Co1 Zn1 (P6$_{3}$/mmc, #194) | PET-OMat-S (machine-learned potential) | V/N: 12.3 Å3/atom
In2GaAlAs3P (Cm) | PBEsol | V/N: 24.6 Å3/atom
NiIrGe (P4/nmm) | PBE | V/N: 13.7 Å3/atom
ordered W$_{0.5}$Mo$_{0.5}$O$_{3}$ (Pmm2, #25) | LDA+U | V/N: 13.5 Å3/atom
Bi4Sb4Te3Se3 (Cm) | PET-OMAD-S+D3(BJ) (machine-learned potential) | V/N: 28.7 Å3/atom
Mo2 Nb1 O8 V1 (Pmmm, #47) | r²SCAN (remark: doubtful) | V/N: 10.9 Å3/atom
ordered NiGe$_{0.5}$Si$_{0.5}$ (Pmm2, #25) | PBE | V/N: 12.6 Å3/atom
α-quartz silica | PBE | V/N: 13.4 Å3/atom [expt.: volume = 12.62 Å³/atom (diffraction)]
TaS2 (R-3m) | PBE+D3(BJ) | V/N: 18.8 Å3/atom [expt.: TaS2 (Fmm2): volume = 35.06 Å³/atom (diffraction)]
ordered In$_{0.5}$GaAl$_{0.5}$O$_{3}$ (R3, #146) | PBE+D3 | V/N: 10.4 Å3/atom
ordered In$_{0.5}$Al$_{0.25}$Ga$_{0.25}$P$_{0.5}$As$_{0.5}$ (Fmm2, #42) | r²SCAN | V/N: 24.2 Å3/atom
Hf1 S1 Se1 (P3m1, #156) | PBE+D3(BJ) | V/N: 22.9 Å3/atom
2H delafossite copper gallium oxide | r²SCAN+D3(BJ)-ATM | V/N: 10.8 Å3/atom [expt.: CuGaO2 (R-3m): volume = 11.32 Å³/atom (diffraction)]
Zn2TeS (P-4m2) | Stillinger-Weber (force field) | V/N: 24.2 Å3/atom
Cd3Zn3Se3Te2S (Cm) | revPBE | V/N: 29.2 Å3/atom
In2SeS (Pmn21) | PBE | V/N: 27.6 Å3/atom
Sc2AlN3 (C2/m) | LDA | V/N: 10.1 Å3/atom
SmSI-type hafnium nitride chloride | MACE-MPA-0+D3(BJ) (machine-learned potential) | V/N: 16.9 Å3/atom
TaInS2 (P-6m2) | PBEsol | V/N: 20.3 Å3/atom
Ca1 In2 (P6$_{3}$/mmc, #194) | MACE-MPA-0 (machine-learned potential) | V/N: 27.2 Å3/atom
ordered In$_{0.5}$Al$_{0.375}$Ga$_{0.125}$P$_{0.75}$As$_{0.25}$ (Pm, #6) | MACE-MPA-0+D3(BJ) (machine-learned potential) | V/N: 23.5 Å3/atom
Cu2Al3 (R-3m) | SevenNet-0 (machine-learned potential) | V/N: 14.2 Å3/atom
Fe3 Sn1 (Fm$\bar{3}$m, #225) | MACE-MPA-0 (machine-learned potential) | V/N: 13.7 Å3/atom [expt.: Fe3 Sn1 (P63/mmc): volume = 13.98 Å³/atom (diffraction)]
alpha-tellurium monoiodide (P$\bar{1}$, #2) | PBE+D3(BJ) | V/N: 37.5 Å3/atom [expt.: volume = 38.41 Å³/atom (diffraction)]
ordered Ga$_{0.75}$Al$_{0.25}$P$_{0.5}$As$_{0.5}$ (Cm, #8) | PET-OMat-S+D3(BJ) (machine-learned potential) | V/N: 21.5 Å3/atom
C1 Mo1 N1 Ti1 (P3m1, #156) | PBE | V/N: 10.2 Å3/atom
Mo3 Ta1 W4 (Pm, #6) | PET-OMat-S (machine-learned potential) | V/N: 16.5 Å3/atom
O2 S1 W1 (P4/mmm, #123) | LDA | V/N: 16.5 Å3/atom
Co5 Fe1 Mn2 (C2/m, #12) | PBEsol | V/N: 10.9 Å3/atom
Mo1 S4 Sn1 (Cm, #8) | LDA | V/N: 19.1 Å3/atom
Co1 Lu1 Se1 Te1 (P3m1, #156) | PET-OMat-S (machine-learned potential) (remark: doubtful: it relaxed to a cell whose proportions differ from the given one's by over 8%) | V/N: 23.1 Å3/atom
MgZnO2 (R-3m) | PBE | V/N: 9.9 Å3/atom